We ran SevenNet-l3i5 (machine-learned potential) on ordered In₀.₄Ga₀.₆Sb (space group R3m) (+2% biaxial strain parallel to (0001)) and found that its E(ε) − E(0) is 5.194 meV atom⁻¹ and its average of the two in-plane principal stresses (tension taken as positive) is 1.278 GPa.
When Hf3N4 (space group I-43d) is calculated with DFT (PBEsol), the G_H is 24.62 GPa, the Young's modulus (Voigt–Reuss–Hill average) is 69.71 GPa, the elastic stiffness coefficient c11 is 150.1 GPa, the elastic stiffness coefficient c12 is 132.3 GPa and the elastic stiffness coefficient c44 is 47.16 GPa.
As measured, unstrained TiRu (Pm-3m) has a volume of 14.47 Å³/atom (diffraction). We ran DFT (r2SCAN) on B2 TiRu (space group Pm3̄m) (uniaxial strain ∥ [110]: -1.2%) and found that its V/N is 14 Å³/atom.
When Pt₃Ni₄ (space group C2/m) (magnetic ordering: ferromagnetic) is calculated with DFT (PBE), the magnetic moment per atom is 0.6 μ_B/atom.